DFT results

With r²SCAN, we obtain for aluminium sulfide [Cc] a volume of 22 Å³/atom.
With r²SCAN, we obtain for Nb<sub>4</sub>SSe [P4mm] a volume of 19 Å³/atom.
Calculations on Co<sub>2</sub>Nd<sub>2</sub>O<sub>8</sub>SrTh [P4/mmm] with HSE06 yield a volume of 14 Å³/atom.
With r2SCAN+rVV10, we obtain for nickel selenite [Pnma] a volume of 11 Å³/atom.
Calculations on NSb<sub>3</sub>Th [P2<sub>1</sub>/m] with r2SCAN+rVV10 yield a volume of 26 Å³/atom.
With r²SCAN, we obtain for In<sub>2</sub>NV<sub>2</sub> [R-3m] (spin-paired calculation) a volume of 16 Å³/atom.
With optB86b-vdW, we obtain for BeCuTe<sub>2</sub> [R3m] a volume of 24 Å³/atom.
With r²SCAN, we obtain for Ga<sub>5</sub>InS<sub>6</sub> [Cm] a volume of 23 Å³/atom.
Calculations on Al<sub>2</sub>Co<sub>3</sub>Fe [P4/mmm] with r²SCAN yield a volume of 11 Å³/atom.
With r²SCAN, we obtain for alpha-sodium molybdate a volume of 13 Å³/atom. As measured, it has a volume of 13.50 Å³/atom (298 K, diffraction).
Calculations on Ni6CuZnN2 [Pm-3m] with r²SCAN yield a volume of 10 Å³/atom.
Calculations on CsSb<sub>3</sub>Si<sub>27</sub> [Pmma] with r²SCAN yield a volume of 23 Å³/atom.